In experiments on NiSi (Pnma), the work function is 4.84 eV (approximate value). DFT-r2SCAN gives a (001) slab of epsilon-FeSi-type NiSi (6.7-Å-thick slab) an electron work function of 4.66 eV.
WC predicts that a (010) slab of TaNb2C3 (Immm, orthorhombic) (6.7-Å-thick slab) has an electron work function of 3.42 eV.
DFT-r2SCAN gives a (110) slab of beta-CoAl (11.9-Å-thick slab) an electron work function of 4.94 eV.
DFT-PBEsol gives a (10-10) slab of Nb2AlC MAX phase (5.4-Å-thick slab) an electron work function of 4.34 eV.
DFT (LDA) gives a (100) slab of AuCu (Pmmn, orthorhombic) (7.0-Å-thick slab) an electron work function of 5.16 eV.
vdW-DF2 predicts that a (001) slab of CoNiAl2 (P2_1, monoclinic) (13.7-Å-thick slab) has an electron work function of 4.38 eV.
DFT-PBEsol gives a (11-20) slab of BaTl2 (P6_3/mmc, hexagonal) (10.5-Å-thick slab) an electron work function of 3.57 eV.
DFT-PBE predicts that a (11-20) slab of VWCN (R3m, rhombohedral) (6.0-Å-thick slab) has an electron work function of 4.36 eV.
DFT-PBEsol gives a (100) slab of MoReNi4 (C2/m, monoclinic) (15.3-Å-thick slab) an electron work function of 4.69 eV.
DFT-PBE gives a (100) slab of Sc3In2N5 (C2/m, monoclinic) (13.8-Å-thick slab) an electron work function of 5.10 eV.
DFT-PBEsol gives Al substituting for Ge in a sheet of GeSe (5.56% Al) an electron work function of 3.69 eV.
DFT-PBE predicts that a (100) slab of PtPd (C2/m, monoclinic) (13.7-Å-thick slab) has an electron work function of 5.51 eV.
DFT-PBE predicts that a (100) slab of WAlBi (I4mm, tetragonal) (7.0-Å-thick slab) has an electron work function of 4.11 eV.
In experiments on VN (Fm-3m), the work function is 3.56 eV. RPBE gives a (11-20) slab of WC-type VN (8.2-Å-thick slab) an electron work function of 3.96 eV.
In the lab, TaS2 (P63/mmc) shows a work function of 5.6 eV. PBE+D3(BJ) gives an atomically thin sheet of 6R-TaS2 (R3m, rhombohedral) (2 layers thick) (remark: doubtful) an electron work function of 5.87 eV.
DFT-PBEsol gives a (100) slab of HfZrN (Pmn2_1, orthorhombic) (4.9-Å-thick slab) an electron work function of 3.49 eV.
DFT-PBE gives a (100) slab of CaMnSi (P4/nmm, tetragonal) (9.8-Å-thick slab) an electron work function of 3.37 eV.
WC gives a (11-20) slab of CoNi2Si6 (P-3m1, trigonal) (7.6-Å-thick slab) an electron work function of 4.80 eV.
DFT-PBE predicts that a (11-20) slab of Ge5SiC2 (P3m1, trigonal) (5.4-Å-thick slab) has an electron work function of 4.63 eV.
PBE+D3(BJ) gives an atomically thin sheet of Ni2SeTe (P4mm, tetragonal) (2 layers thick) (remark: doubtful) an electron work function of 4.87 eV.
DFT-PBEsol gives a (10-10) slab of ZnO (roughly 11 Å in thickness, outermost Zn sites occupied by Ni) an electron work function of 5.49 eV.
optB86b-vdW predicts that the (100) surface of WGeSi (I4mm) (9.8 Å film) has an electron work function of 4.98 eV.
DFT-PBE predicts that a (111) slab of Ag3Pd (Pm-3m, cubic) (4.7-Å-thick slab) has an electron work function of 4.75 eV.
DFT-r2SCAN gives the (100) surface of HfVSi (P4/nmm) (5.4 Å film) an electron work function of 4.19 eV.